DFT results

Q: What does r²SCAN give for KSn2 (Fd-3m, cubic)?
A: The volume is 31.2 Å3/atom.

Q: What does r²SCAN give for Pb2TiSnO6 (P4/mmm, tetragonal)?
A: The calculated bandgap is 2.20 eV.

Task: estimate the SevenNet-l3i5+D3(BJ) (machine-learned potential) result for InGa2N3 (P63mc).
Answer: second-order elastic constant C44 59.99 GPa, Hill-averaged Poisson ratio 0.300, estimated Vickers hardness (empirical correlation) 10.81 GPa, speed of sound (longitudinal, polycrystalline) 6.278 km s⁻¹, isotropic aggregate VS 3.354 km s⁻¹ and θD from elastic constants 475.8 K

Task: estimate the r²SCAN result for Heusler MnNi2Ge (Fm-3m, cubic).
Answer: density of electronic states g(E) within roughly 0.2 eV on either side of the Fermi level 0.544 states/eV per atom, mean Fermi velocity ⟨vF⟩ 5.056 10⁵ m/s, near-EF spin polarization -24.79 %, Voigt–Reuss–Hill shear modulus 35.33 GPa, E_Hill 99.26 GPa and second-order elastic constant C11 181.8 GPa

Q: What does PET-OMAD-S (machine-learned potential) give for HfTaCN (P3m1, trigonal) (P3m1 ordered phase, 62% dissimilar pairs)?
A: The E_rel (reference: P3m1 ordering, 25% unlike pairs) is -3.993 meV/atom.

Q: What does PBEsol give for Ni4TiSiO8 (F-43m, cubic) (lattice fixed to that of Ni4TiGeO8)?
A: The calculated bandgap is 0.78 eV.

Task: estimate the mBJ result for spinel magnesium gallate (Fd-3m, cubic) (-1% (001) biaxial strain).
Answer: electron band mass 0.39 m_e

Q: What does PBEsol give for Cd4Mg2SeS5 (P3m1, trigonal)?
A: The electron band mass is 0.15 m_e.

Q: What does PET-OMAD-S (machine-learned potential) give for Ga3Al2As5 (I-4m2)?
A: The volume is 22.8 Å3/atom.

Q: What does SevenNet-0 (machine-learned potential) give for ScTaC2 (R-3m, rhombohedral) (remark: without LO-TO splitting)?
A: The highest phonon wavenumber at q = 0 (without LO–TO splitting) is 715 1/cm.

Q: What does r²SCAN give for ordered Ga0.75Al0.25N (Pm, monoclinic)?
A: The hole effective mass (harmonic mean over directions) is 0.522 m_e.

Q: What does HSE06@PBE give for ordered Ga0.5Al1.5O3 (Cm, monoclinic)?
A: The calculated direct band gap is 5.544 eV.
Measurements on Ga0.5Al1.5O3 (alloy, R-3c) find a band gap of 7.88 eV (film, XPS energy-loss onset).

Task: estimate the r²SCAN result for zincblende cadmium telluride (F-43m, cubic) (+1% (111) biaxial strain).
Answer: calculated direct band gap 1.059 eV
Measurements on unstrained CdTe (F-43m) find a band gap of 1.44 eV (298 K).

Task: estimate the PBE result for zincblende gallium antimonide (F-43m, cubic).
Answer: density 5.311 g/cm^3, mean nearest-neighbor separation 2.689 Å, cell length a 6.210 Å and mean distance d_avg of the 4 nearest atoms from the Sb site 2.689 Å
As measured, it has a density of 5.61 g/cm³ (300 K) and a = 6.096 Å (300 K).

Q: What does PBEsol give for ordered Hg0.8Zn0.2S (R3m, rhombohedral)?
A: The E_f is -0.28 eV/atom.

Task: estimate the PBE result for Ni2VSi (Pmm2, orthorhombic).
Answer: lowest optical phonon frequency at Γ (imaginary shown as negative) 119.2 1/cm

Task: estimate the r2SCAN+rVV10 result for ordered MoSSe0.75Te0.25 (Pm, monoclinic).
Answer: hole effective mass (harmonic mean over directions) 0.949 m_e

Task: estimate the PBE result for KSn3P3 (Pnma) (-1.2% uniaxial strain along [010]).
Answer: volume 29.4 Å3/atom

Q: What does PBE+D3(BJ) give for Ag3Cu3Sn2 (Pm) (-3% biaxial strain in the (001) plane)?
A: The density of electronic states g(E) within roughly 0.2 eV on either side of the Fermi level is 0.255 states/eV per atom.

Task: estimate the r²SCAN result for Te2Ta2O9 (Fdd2, orthorhombic) (lattice fixed to that of Te2V2O9).
Answer: hole effective mass (harmonic mean over directions) 1.358 m_e

Q: What does PBE+D3 give for Ga5InN6 (P3m1)?
A: The electron band mass is 0.14 m_e.

Q: What does MACE-MPA-0 (machine-learned potential) give for V6Cu2CO (P4/mmm, tetragonal)?
A: The lowest optical phonon frequency at Γ (imaginary shown as negative) is 92.24 1/cm.

Q: What does r2SCAN+D3(BJ) give for In2Ge4O11 (P-1)?
A: The electron band mass is 0.33 m_e.

Task: estimate the MS2 result for TiNb2N3 (P-3m1).
Answer: density of electronic states g(E) within roughly 0.2 eV on either side of the Fermi level 0.434 states/eV per atom

Q: What does HSEsol give for BiSbTe3 (P2/m) (+3% uniaxial strain along [010], other dimensions held)?
A: The calculated bandgap is 0.38 eV.

Task: estimate the PBE result for L10 PtZn (-1% (001) biaxial strain) (remark: without LO-TO splitting).
Answer: highest phonon wavenumber at q = 0 (without LO–TO splitting) 193 1/cm

Q: What does PBE+D3(BJ) give for bulk Janus 3R-MoSSe?
A: The volume is 18.3 Å3/atom.

Q: What does PBE+U give for Rb2FeP2O7 (P-42_1m, tetragonal)?
A: The volume is 16.9 Å3/atom.

Q: What does r²SCAN give for HfZrMo2Si2 (Pmc21) (-1.6% biaxial strain in the (001) plane)?
A: The d_max from Mo to its first coordination shell is 2.721 Å and the strain perpendicular to the (001) plane is 1.342 %.

Task: estimate the PBE result for a sheet of Ba5SnO6 (lattice fixed to that of Pb5SnO6) (remark: doubtful: the gap is so narrow that the bands may be inverted).
Answer: electron band mass 1.30 m_e

Task: estimate the TPSS result for BiRuO3 (R3c, rhombohedral) ([0001] axis strained by +2.4%, remaining dimensions unchanged).
Answer: density of electronic states g(E) within roughly 0.2 eV on either side of the Fermi level 0.679 states/eV per atom

Q: What does MACE-MPA-0 (machine-learned potential) give for WNb (Cmmm, orthorhombic) (lattice fixed to that of WMo)?
A: The Voigt–Reuss–Hill shear modulus is 114.7 GPa, the E_Hill is 317.6 GPa, the Hill-averaged Poisson ratio is 0.385, the speed of sound (longitudinal, polycrystalline) is 6.494 km s⁻¹, the isotropic aggregate VS is 2.813 km s⁻¹ and the θD from elastic constants is 376.6 K.